D03 Fe₃Ge by N12 -> density of states within about 0.4 eV of the Fermi level 0.932 states/eV per atom, spin polarisation near the Fermi level -2.57 %, largest spin moment on one atom 2.439 μB; vs experimental value: Fe3Ge (Pm-3m): ordered moment 2.2 μB (for Fe, by magnetisation measurements)
Mo₂Ta₂SSe₆I (Cm, No. 8), two widely spaced dopants by r2SCAN meta-GGA (remark: doubtful: it includes the strain energy of another functional's geometry) -> interaction energy of the pair (negative for attraction) 0.183 eV
Zn₂MgSrGe₂(11-20) slab (P-3m1, No. 164), 6.4 Å thick film by r2SCAN+SOC -> computed band gap 0.00 eV
CdSnO3 (P21/m), (010) surface, 11.4 Å film by SCAN (remark: doubtful: it includes the strain energy of another functional's geometry) -> surface energy 1.27 J/m²
PtCu3 (Pm-3m), Mn substituting for Pt, 1 in 8 by r2SCAN meta-GGA -> density of states within about 0.4 eV of the Fermi level 0.359 states/eV per atom, spin polarisation near the Fermi level -9.50 %, net spin moment of the cell 4.74 μB, largest spin moment on one atom 4.132 μB
SnLa(001) slab (Cmcm, No. 63), 13.2 Å thick film by r2SCAN+SOC -> density of states within about 0.2 eV of the Fermi level 0.690 states/eV per atom
ZrScMg (I4mm, No. 107) by DFT-LDA (remark: doubtful: it includes the strain energy of another functional's geometry) -> formation energy -0.02 eV per atom
BaRh3Ge2 (P6/mmm) by HSEsol -> density of states within about 0.4 eV of the Fermi level 0.265 states/eV per atom
rocksalt CdSe, point defect Sb(Cd), 1 in every 16 substituted by DFT (PBEsol) -> density of states within about 0.4 eV of the Fermi level 0.090 states/eV per atom
AgPd₂Hf(110) slab (P4/mmm, No. 123), 7.2 Å thick film by r2SCAN meta-GGA -> mean distance to the nearest neighbour 2.737 Å, distance between the film's outermost nuclei 4.937 Å, shortest distance between two atoms 2.691 Å
Ga4SeS3 (P-6m2), Zn substituting for Ga (site 4 of 4), 1 in 24 by DFT-LDA (remark: doubtful) -> net spin moment of the cell 0.118 μB, largest spin moment on one atom 0.013 μB
Zn₅Au₆Mg (Immm, No. 71) by SevenNet-l3i5 (machine-learned potential) (remark: doubtful: it relaxed to a cell whose proportions differ from the given one's by over 8%) -> formation energy -0.29 eV per atom